Simulation summary

crystal; symmetry; observed; theory; cell volume per atom [Å3/atom]
Zn3GaAlSe6; R3; -; r²SCAN; 23.9
Hg3RuO2F6; P-3m1, No. 164; -; r2SCAN+rVV10; 16.7
AgCdF4; I4/mcm, No. 140; -; r²SCAN; 13.3
C8H8Cl2CuN4O8; C2/c, No. 15; -; r2SCAN+rVV10; 10.3
Pd3CuAl2; P4/mmm, No. 123; -; r²SCAN; 13.8
Fe3Al5; P4/mmm, No. 123; -; r²SCAN; 12.5
Rh2PdZn3; Cmmm; -; r²SCAN; 13.5
K3Mg2SnCl9; P-3m1; -; r2SCAN+rVV10; 27.1
Zr3Co8Pt; R3m, No. 160; -; r²SCAN; 13.6
Rb2NaIrO6; Fm-3m; -; r²SCAN; 15.0
SrInIrO6; P-31c, No. 163; -; r²SCAN; 14.7
CrMnIr2; P4/mmm, No. 123; -; r²SCAN; 13.6
Pd3ZnIn3; R-3m, No. 166; -; r²SCAN; 18.5
Rb3TlSb2; Ibam, No. 72; -; r2SCAN+rVV10; 43.3
Ba6Co11Ga2O26; P-3m1, No. 164; volume = 11.58 Å³/atom (diffraction); r2SCAN+U; 11.7
ScPtGa2; Cmcm, No. 63; -; r²SCAN; 16.9